{"compound": "Li6WO6", "space_group": "R-3", "method": "r2SCAN", "average volume per atom [Å3/atom]": 9.4}
{"compound": "body-centered cubic elemental silver", "method": "r2SCAN", "average volume per atom [Å3/atom]": 17.4, "expt.": "Ag (Fm-3m): volume = 16.87 Å³/atom (diffraction)"}
{"compound": "Mg2(SeO3)F2", "space_group": "Pnma", "method": "r2SCAN", "average volume per atom [Å3/atom]": 11.7}
{"compound": "YCu2Zn", "space_group": "Pnma", "method": "r2SCAN", "average volume per atom [Å3/atom]": 16.6}